Calculated properties

Compound; Symmetry; Case; Functional; Remark; Highest zone-center phonon [cm⁻¹]; experiment
CsRbH₂Se₂; Pm; -; PBEsol; without LO-TO splitting; 2286; -
SrMg₂Cu₂; I4/mmm; -; r²SCAN; without LO-TO splitting; 262; -
indium(III) nitride; F-43m; +1.6% biaxial strain in the (001) plane; vdW-DF2; without LO-TO splitting; 402; InN (F-43m): highest zone-centre phonon = 457 cm⁻¹ (film, Raman scattering)
Cs2SnCl2I2; I4/mmm; +1.6% biaxial strain in the (100) plane, other dimensions held; r²SCAN; without LO-TO splitting; 112; -